Computed values

NiAs-type BaO [P63/mmc], +1% biaxial strain in the (0001) plane
functional: PBE0+SOC
calculated smallest valence-to-conduction band gap at the same k-point: 4.548 eV
expt.: unstrained BaO (NaCl type, Fm-3m): smallest direct gap = 3.98 eV (single crystal, 2 K, direct gap at X point)

ordered In0.5Sc0.5N [P3m1, No. 156]
functional: DFT-PBEsol
calculated smallest valence-to-conduction band gap at the same k-point: 1.149 eV

Tl3SbTe3 [R3m, No. 160]
functional: GW (G0W0@PBE)
calculated smallest valence-to-conduction band gap at the same k-point: 0.999 eV

magnesium sulfide (MgS) [P6_3mc, No. 186], biaxially strained by +3% in the (0001) plane, cell otherwise fixed
functional: HSE06@PBE
calculated smallest valence-to-conduction band gap at the same k-point: 4.070 eV

Zn3CdMg2O6 [P3m1, No. 156]
functional: DFT-PBE
calculated smallest valence-to-conduction band gap at the same k-point: 1.182 eV

Sc3InO6 [Pm, No. 6], under 4 GPa pressure
functional: DFT (r2SCAN)
calculated smallest valence-to-conduction band gap at the same k-point: 3.397 eV

LuK3I6 [Fm-3m, No. 225]
functional: r²SCAN+rVV10
calculated smallest valence-to-conduction band gap at the same k-point: 3.698 eV

ordered In1.5Ga0.5O3 [R3, No. 146]
functional: PBE0@PBE
calculated smallest valence-to-conduction band gap at the same k-point: 3.737 eV

Zn3K2P2Br2 [Ima2, No. 46], +3% shear deformation between [001] and [100]
functional: RPBE
calculated smallest valence-to-conduction band gap at the same k-point: 2.559 eV

B1 sodium bromide, ε_biax = -0.75% in the (111) plane
functional: DFT-PBE
calculated smallest valence-to-conduction band gap at the same k-point: 4.087 eV
expt.: unstrained NaBr (Fm-3m): band gap = 7.1 eV

Föppl-structure lithium peroxide, ε_biax = -0.75% in the (0001) plane
functional: DFT (r2SCAN)
calculated smallest valence-to-conduction band gap at the same k-point: 2.795 eV
expt.: unstrained LiO (P63/mmc): optical gap = 3.0 eV (powder, 295 K, UV/Vis diffuse reflectance)

PbAs2S2Te2 [R-3m, No. 166]
functional: hybrid DFT (HSE06)
calculated smallest valence-to-conduction band gap at the same k-point: 0.772 eV

HfSnO4 [P21/c], on the lattice of HfVO4
functional: DFT-PBE
calculated smallest valence-to-conduction band gap at the same k-point: 3.431 eV

GeSiO4 [Cmmm], +0.5% uniaxial strain along [100]
functional: DFT-PBE
calculated smallest valence-to-conduction band gap at the same k-point: 2.672 eV

ordered Hf0.5Zr0.5O2 [P2_1, No. 4], ε_biax = +1.6% in the (100) plane
functional: DFT-PBE
calculated smallest valence-to-conduction band gap at the same k-point: 3.796 eV

MoWS2Te2 [P3m1, No. 156], ε_biax = -1.5% in the (0001) plane
functional: DFT (LDA)
remark: doubtful: the gap is so narrow that the bands may be crossed or inverted
calculated smallest valence-to-conduction band gap at the same k-point: 1.323 eV